{"compound": "Al₂Ag₂SSe₃", "space_group": "C2", "method": "DFT (PBEsol)", "lowest optical phonon at the zone centre (negative if imaginary) [cm⁻¹]": 23.48}
{"compound": "Lu₃CdN", "space_group": "Pm3̄m", "method": "MACE-MPA-0 (machine-learned potential)", "volume [Å³/atom]": 20.7}
{"compound": "Ga₂AgAsTe₂", "space_group": "I4̄m2", "method": "DFT (PBEsol)", "lowest optical phonon at the zone centre (negative if imaginary) [cm⁻¹]": 30.29}
{"compound": "Al₂Mo₃TaTi₄", "space_group": "P4mm", "method": "DFT (PBEsol)", "lowest optical phonon at the zone centre (negative if imaginary) [cm⁻¹]": 45.74, "resistivity from phonons at 300 K (in the basal plane) [μΩ cm]": 27.87, "resistivity from phonons at 300 K (along c) [μΩ cm]": 148.2, "electron-phonon coupling constant λ": 0.590, "electrons' mean free path at 300 K [nm]": 3.507}
{"compound": "F", "space_group": "Fmmm", "system": "under 3 GPa pressure", "method": "r²SCAN+D3(BJ)", "lowest optical phonon at the zone centre (negative if imaginary) [cm⁻¹]": -86.19}
{"compound": "CrGa2O4", "space_group": "P-3m1", "method": "vdW-DF2", "magnetic moment [μB/atom]": 0.49}
{"compound": "CuHg2GaSe4", "space_group": "I-4", "method": "AM05", "formation energy [eV/atom]": -0.36}
{"compound": "Zn₂Cd₃S₄Te", "space_group": "Imm2", "method": "r²SCAN+SOC", "calculated band gap [eV]": 0.84}
{"compound": "Cu₃Mg₂As", "space_group": "R3̄m", "method": "HISS", "calculated band gap [eV]": 0.00}
{"compound": "Au₅Ta", "space_group": "P6̄2m", "method": "PET-MAD-S 1.6 (machine-learned potential)", "volume [Å³/atom]": 17.4}
{"compound": "PdNi₅", "space_group": "R32", "method": "PBEsol+SOC", "magnetic moment [μB/atom]": 0.59}
{"compound": "La₄S₂TeSeH₄", "space_group": "C2/m", "method": "HSE06 hybrid DFT", "bulk modulus [GPa]": 75}
{"compound": "AlNi₂Sr", "space_group": "R3̄m", "method": "DFT (PBEsol)", "remark": "without LO-TO splitting", "highest zone-center phonon [cm-1]": 361}
{"compound": "ordered CuIn₀.₅Ga₀.₅", "space_group": "P4/mmm", "method": "r2SCAN meta-GGA", "volume [Å³/atom]": 15.3}
{"compound": "Ga₅P₂As₂Sb", "space_group": "R3m", "system": "same cell size and shape as In₅P₂As₂Sb", "method": "r2SCAN meta-GGA", "lowest optical phonon at the zone centre (negative if imaginary) [cm⁻¹]": 42.30}
{"compound": "Al3As2Bi", "space_group": "Imm2", "system": "on the lattice of Al3As2Sb", "method": "HSE06 hybrid DFT", "calculated smallest direct gap [eV]": 1.236}
{"compound": "Cu₂MgSr", "space_group": "R3m", "method": "DFT (PBEsol)", "resistivity at 300 K [μΩ cm]": 13.3}
{"compound": "alpha-MoB", "system": "[110]–[001] shear strain: +2.25%", "method": "vdW-DF3-opt1", "density of states within about 0.2 eV of the Fermi level [states/eV per atom]": 0.339, "energy relative to the unstrained cell [meV/atom]": 3.519, "shear stress [GPa]": 4.886}
{"compound": "SiPdGe", "space_group": "P6̄2m", "method": "r2SCAN meta-GGA", "density [g/cm³]": 6.499, "mean distance to the nearest neighbour [Å]": 2.460, "lattice constant a [Å]": 6.544, "lattice constant c [Å]": 4.281, "mean distance from the Si site to its 11 nearest neighbours [Å]": 2.986}
{"compound": "Mg₃BN₃", "space_group": "P4/mmm", "system": "[110]–[001] shear strain: +3.6%", "method": "r2SCAN meta-GGA", "energy relative to the unstrained cell [meV/atom]": 1.269, "shear stress [GPa]": 1.124}
{"compound": "ordered GaAs₀.₄Sb₀.₆", "space_group": "Imm2", "system": "same cell size and shape as Al₅As₂Sb₃", "method": "r2SCAN meta-GGA", "remark": "without LO-TO splitting", "highest zone-center phonon [cm-1]": 250}
{"compound": "B₂NP", "space_group": "P3m1", "system": "(112̄0) in-plane biaxial strain of +1.5%", "method": "MACE-MPA-0 (machine-learned potential)", "volume [Å³/atom]": 9.2}
{"compound": "YLaO₃", "space_group": "C2/m", "method": "MACE-MPA-0+D3(BJ) (machine-learned potential)", "volume [Å³/atom]": 14.9}
{"compound": "SiGe", "space_group": "P3m1", "system": "at 1.5 GPa", "method": "DFT (PBEsol)", "remark": "without LO-TO splitting", "highest zone-center phonon [cm-1]": 414, "experimental value": "Si0.5Ge0.5 (diamond-type random alloy, Fd-3m): highest zone-centre phonon = 490 cm⁻¹ (film, 300 K, Raman scattering)"}